Calculated properties

Task: estimate the PBEsol result for layered hexagonal (held flat) AlN with compensating vacancies on 4.17% of the cation sites and compensating vacancies on 4.17% of the N sites (Al46N46 cell at its equilibrium lattice parameters).
Answer: lattice constant a 3.309 Å and lattice parameter c 4.149 Å

Q: What does r2SCAN give for wurtzite GaN with Y on 8.33% of the cation sites ((0001) film at -3% biaxial strain, one quasi-random Ga44Y4N48 cell) (remark: not checked against measurements)?
A: The lattice constant a is 3.142 Å and the lattice parameter c is 5.324 Å.

Q: What does r2SCAN+rVV10 give for layered hexagonal (held flat) AlN with Er on 33.3% of the cation sites (stress-free, one quasi-random Al32Er16N48 cell) (remark: not checked against measurements)?
A: The lattice constant a is 3.507 Å and the lattice parameter c is 4.522 Å.

Task: estimate the r2SCAN result for wurtzite GaN with Sr on 4.17% of the cation sites and Hf on 4.17% of the cation sites (stress-free, one quasi-random Ga44Sr2Hf2N48 cell) (remark: not checked against measurements).
Answer: lattice constant a 3.234 Å and lattice parameter c 5.228 Å

Task: estimate the r2SCAN+rVV10 result for zincblende GaN with 18.8% Ge and 6.25% charge-compensating vacancies on the cation sublattice (zero stress, one Ga36Ge9N48 special quasirandom structure (SQS)) (remark: not checked against measurements).
Answer: lattice constant a 4.475 Å

Q: What does r2SCAN give for ScRu6P4 (space group P-6m2)?
A: The a is 6.889 Å and the c is 3.650 Å.
When it is measured, a = 6.9, c = 3.625 Å (single crystal, single-crystal X-ray diffraction).

Task: estimate the r2SCAN+rVV10 result for the 180° domain wall on the (10-10) plane in wurtzite Al0.667Lu0.333N (zigzag-type IDB*, one random solid-solution snapshot, N = 216 sites).
Answer: lattice parameter a of a single domain 3.316 Å and unit-cell edge c of a single domain 5.093 Å

Task: estimate the r2SCAN result for vacancy-compensated Gd-doped Pca2₁ HfO2, Gd on 6.25% of cation sites and vacancies on 1.56% of O sites ((111)-oriented film at -1% biaxial strain, single Hf30Gd2O63 special quasirandom structure) (remark: not checked against measurements).
Answer: lattice constant a 5.239 Å, lattice constant b 5.033 Å and lattice parameter c 5.084 Å

Q: What does r2SCAN give for Ir3La2Ge5 (space group Ibam) (with b the longest axis and c the shortest)?
A: The a is 10.263 Å, the lattice parameter b is 12.061 Å and the c is 6.125 Å.

Q: What does r2SCAN+rVV10 give for w-Al0.75Sc0.25N with 6.25% O on the anion sublattice and 2.08% compensating vacancies on the cation sublattice ((0001)-oriented film at -3% biaxial strain, single Al35Sc12N45O3 special quasirandom structure) (remark: not checked against measurements)?
A: The lattice constant a is 3.125 Å and the lattice parameter c is 5.135 Å.

Task: estimate the RPBE result for TlSr (space group Pm-3m).
Answer: a 4.191 Å
Experiment gives it a = 4.024 Å (diffraction).

Task: estimate the r2SCAN result for polar orthorhombic (Pca21) HfO2 with Si on 6.25% of the cation sites ((111) film at -1% biaxial strain, one quasi-random Hf30Si2O64 cell) (remark: not checked against measurements).
Answer: lattice constant a 5.282 Å, lattice constant b 4.983 Å and lattice parameter c 5.026 Å